First-principles data

formula	space group	experiment	theory	K0 [GPa]
MgZnSi2As4	I-4	-	r2SCAN+rVV10	73
Al5Sb3Te3	Pmm2	-	r²SCAN	39
Ba8Pt5	Amm2	-	r²SCAN	31
Ge3Ir2Sc3	Cmcm	-	r²SCAN	133
La2Zn5Sn	Cmcm	-	r2SCAN+rVV10	74
sigma-phase AlNb2	-	-	r²SCAN	167
AsCl2Er2	P-3m1	-	r2SCAN+D4	32
ScTaO4	C2/m	-	r²SCAN	160
Ga4Pd6Sr	P-6m2	-	r²SCAN	129
AlCu8	I4/mmm	-	r²SCAN	158
Cd2Li2O3	R-3m	-	r²SCAN	122
NaSr8Mn15Sb16	Cm	-	r2SCAN+rVV10	45
Sc3Si2	P4/mbm	-	r²SCAN	95
TmCo6Si4	P-6m2	-	r²SCAN	198
Ni9SbSr2	Cmmm	-	r²SCAN	122
Bi6In2Sr5	Pbam	-	r2SCAN+rVV10	34
Fe3Ga3Mn2	Cmmm	-	r²SCAN	134
LiSn4Te5	I4/mmm	-	r2SCAN+rVV10	44
CdCl6Rb4	R-3c	-	r2SCAN+rVV10	20
GaNi2Y	Pnma	-	r2SCAN+rVV10	119
Cu2SSe3SiZn	Cm	-	r²SCAN	76
AuGaMg	P-62m	-	r²SCAN	87
Cu16O24Sr7Ti	Cm	-	r²SCAN	104
GdO2Y	P6_3/mmc	-	r²SCAN	109
HgPm2Se	P4/mmm	-	r²SCAN	67
Rh5SiV2	P4/mmm	-	r²SCAN	262
N40PbSi29	Pm	-	r²SCAN	246
HHfN2Zr2	P-3m1	-	r2SCAN+rVV10	212
Al7Ru8IrO32	P-1	-	r²SCAN	241
O4ScV	P2/c	O4ScV (zircon, I41/amd): bulk modulus 178 GPa (300 K, high-pressure powder XRD)	r²SCAN	158
Al2CaS4	Fddd	-	r²SCAN	48
CuIn31Sn16Se16	P2	-	r2SCAN+rVV10	42